Calculated properties

Compound  Space group  System  Method  Remark  Volume per atom [Å^3/atom]  observed
MgIn$_{2}$SiN$_{4}$  I$\bar{4}$2m, tetragonal  -  PET-OMat-S (machine-learned potential)  -  13.3  -
InGa6P7  I-4m2  -1% biaxial strain in the (110) plane  r²SCAN  -  20.7  -
YbNiIn$_{2}$  Cmcm, orthorhombic  -  GGA-PBEsol  -  20.2  volume 21.08 Å³/atom (diffraction)
Y$_{2}$RuZnC  P4/mmm, tetragonal  -  optPBE-vdW  -  19.2  -
AlB2-type scandium diboride  -  -  revTPSS  -  9.9  volume 10.08 Å³/atom (diffraction)
ZrCoGe  Pnma  -  PET-OMAD-S (machine-learned potential)  -  15.0  -
Cd$_{2}$Si$_{2}$PAs$_{3}$  Cm, monoclinic  ordered P1 structure with 50% unlike-atom pairs  r²SCAN  -  23.6  -
Pt$_{2}$PdNi$_{3}$  P2/m, monoclinic  -  EAM (force field)  -  12.7  -
MgNi$_{4}$Ga$_{3}$  R$\bar{3}$m, rhombohedral  -  r²SCAN  -  12.2  -
Ti3GaC  Pm-3m  +3% biaxial strain in the (001) plane  vdW-DF  -  15.7  -
Sb$_{4}$S$_{3}$  R$\bar{3}$m, rhombohedral  -  rev-vdW-DF2  -  26.2  -
C11H7N  P21  +2.25% biaxial strain in the (001) plane  r²SCAN+D4  -  10.3  unstrained C11H7N (P21): volume 10.20 Å³/atom (100 K, diffraction)
CsTmS$_{2}$  R$\bar{3}$m, rhombohedral  -  GGA-PBEsol  -  27.6  -
Sn$_{4}$SiGe$_{3}$  Pmm2, orthorhombic  -  SOGGA  -  27.7  -
NbSeS  P-3m1  P-3m1 order with 25% unlike pairs  rev-vdW-DF2  -  20.3  -
lutetium orthoarsenate  P2$_{1}$/c, monoclinic  -  GGA-PBEsol  -  10.8  LuAsO4 (I41/amd): volume 12.53 Å³/atom (diffraction)
scheelite-type CaMoO4  I41/a  -  SevenNet-0 (machine-learned potential)  -  13.6  volume 12.98 Å³/atom (diffraction)
Sc$_{5}$CuSe$_{6}$S$_{2}$  R3m, rhombohedral  -0.5% isotropic strain within the (0001) plane  HSE  -  23.4  -
PbSnSTe  I$\bar{4}$m2, tetragonal  -  GGA-PBEsol  -  28.6  -
Au$_{2}$Ag$_{6}$Bi  Immm, orthorhombic  -  r²SCAN  -  18.8  -
ZrNbSe$_{3}$Te  Pm, monoclinic  -  r²SCAN+rVV10  -  24.8  -
C$_{4}$HClN$_{2}$S$_{2}$  P2$_{1}$/c, monoclinic  under 0.5 GPa  PET-OMat-S+D3(BJ) (machine-learned potential)  -  15.6  C4HClN2S2 (P21/c) at ambient pressure: volume 16.40 Å³/atom (100 K, diffraction)
Ru2CoNiSi4  Cmmm  +1.5% biaxial strain in the (010) plane  r²SCAN  -  11.8  -
Ta$_{5}$Nb$_{2}$  I4/mmm, tetragonal  -  r²SCAN  -  18.1  -
HfZrO$_{2}$Se$_{2}$  Pmm2, orthorhombic  under 2.5 GPa  GGA-PBEsol  -  19.1  -
Mg$_{2}$Mo$_{4}$NiRh$_{5}$  I4/mmm, tetragonal  +2% isotropic strain within the (001) plane  GGA-PBEsol  -  14.5  -
Co$_{10}$NiPtAl$_{4}$  Imm2, orthorhombic  -3% strain applied along the [100] axis  GGA-PBEsol  -  11.2  -
Ti$_{3}$Ru$_{2}$Ir  I4/mmm, tetragonal  -  GGA-PBEsol  -  14.2  -
K3NaAg2SbBi  Imm2  -  HSE  -  33.7  -
KGdTe2  R-3m  -  r²SCAN  -  36.3  volume 35.66 Å³/atom (diffraction)
Mg$_{4}$ZnTe$_{5}$  R$\bar{3}$m, rhombohedral  -  vdW-DF  -  27.8  -
C$_{14}$H$_{8}$ClNO$_{2}$  P2$_{1}$2$_{1}$2$_{1}$, orthorhombic  under 1.5 GPa  HSE06+D3(BJ)  doubtful: the cell isn't fully relaxed  9.6  C14H8ClNO2 (P212121) at ambient pressure: volume 10.99 Å³/atom (294 K, diffraction)